Task: estimate the r2SCAN+U result for ZnVO(SeO3)2 (space group P21/c).
Answer: calculated band-gap energy 1.9 eV

Q: What does HSE06+D3 give for BeGeP2 (space group I-42d)?
A: The calculated band-gap energy is 1.5 eV.

Task: estimate the r2SCAN meta-GGA result for ZrLu2O5 (space group No. 2).
Answer: calculated band-gap energy 3.9 eV

Q: What does HSE06 hybrid DFT give for CaSrSi (space group No. 189)?
A: The calculated band-gap energy is 0.2 eV.

Task: estimate the r2SCAN meta-GGA result for IrSc3 (space group No. 62).
Answer: calculated band-gap energy 0.0 eV

Task: estimate the DD-r2SCANH result for ScNdCl3 (space group No. 12) (remark: 4f levels left out).
Answer: calculated band-gap energy 1.2 eV

In the lab, Ga2AlN3 (alloy, P63mc) shows a band gap of 4.09 eV (film, photoluminescence peak).
Task: estimate the HSE06 hybrid DFT result for Ga2AlN3 (space group Imm2).
Answer: calculated band-gap energy 3.6 eV

Task: estimate the HSE06 hybrid DFT result for SrBa4O5 (space group No. 87).
Answer: calculated band-gap energy 3.5 eV

In experiments on Al4SiO8 (mullite, Pbam), the band gap is 7.7 eV (single crystal, electron energy loss).
Q: What does HSE06 hybrid DFT give for Al4SiO8 (space group No. 12)?
A: The calculated band-gap energy is 6.6 eV.

Task: estimate the DD-RSH-CAM with spin-orbit coupling result for InBiLi4O6 (space group No. 5).
Answer: calculated band-gap energy 4.8 eV

Q: What does HSE06 hybrid DFT give for IrMnO4 (space group No. 109)?
A: The calculated band-gap energy is 1.3 eV.

Q: What does HSE06 hybrid DFT give for Ni3P3O11 (space group No. 14)?
A: The calculated band-gap energy is 1.1 eV.

Q: What does HSE06 hybrid DFT give for AlKTe2 (space group No. 140)?
A: The calculated band-gap energy is 2.5 eV.

Task: estimate the r2SCAN+rVV10 result for In4Co (space group No. 229).
Answer: calculated band-gap energy 0.0 eV

Q: What does r2SCAN meta-GGA give for InAg3Rb2 (space group No. 51)?
A: The calculated band-gap energy is 0.0 eV.

Task: estimate the HSE06 hybrid DFT result for Sr5As3O12F apatite.
Answer: calculated band-gap energy 6.1 eV

Task: estimate the r2SCAN meta-GGA result for SnAu3 (space group No. 139).
Answer: calculated band-gap energy 0.0 eV

Q: What does HSE06 hybrid DFT give for YScO2(O2) (space group Cm)?
A: The calculated band-gap energy is 5.5 eV.

Q: What does DD-r2SCANH with spin-orbit coupling give for ZnCd3S4 (space group No. 121)?
A: The calculated band-gap energy is 2.8 eV.

Task: estimate the HSE06 hybrid DFT result for Ta3Bi7O18 (space group No. 1).
Answer: calculated band-gap energy 3.6 eV

Task: estimate the DD-RSH-CAM result for Ti8O13 (space group No. 148).
Answer: calculated band-gap energy 0.5 eV

Task: estimate the HSE06 hybrid DFT result for DyNa2Cl5 (space group No. 62) (remark: 4f levels left out).
Answer: calculated band-gap energy 6.1 eV

Task: estimate the HSE06 hybrid DFT result for Ag3YO4 (space group No. 223).
Answer: calculated band-gap energy 0.0 eV

Task: estimate the r2SCAN+rVV10 result for SnAg2Rb2Te4 (space group No. 72).
Answer: calculated band-gap energy 0.9 eV

Task: estimate the HSE06 hybrid DFT result for Ca3MoO6 (space group P21/c).
Answer: calculated band-gap energy 3.9 eV

Task: estimate the HSE06 hybrid DFT result for Sc2Si2O7 (space group No. 11).
Answer: calculated band-gap energy 6.6 eV

Q: What does HSE06 hybrid DFT give for RhLi8O6 (space group No. 148)?
A: The calculated band-gap energy is 1.8 eV.

Task: estimate the r2SCANh result for HgMgSe2 (space group No. 122).
Answer: calculated band-gap energy 1.7 eV

Q: What does DD-r2SCANH with spin-orbit coupling give for HgMgTe2 (space group No. 115)?
A: The calculated band-gap energy is 1.4 eV.

Task: estimate the r2SCANh result for Bi2TeO6 (space group No. 64).
Answer: calculated band-gap energy 2.9 eV

Q: What does DD-RSH-CAM with spin-orbit coupling give for Mg4Se3S (space group No. 215)?
A: The calculated band-gap energy is 4.6 eV.

Q: What does HSE06 hybrid DFT give for BaTi5O11 (space group P21/c)?
A: The calculated band-gap energy is 4.3 eV.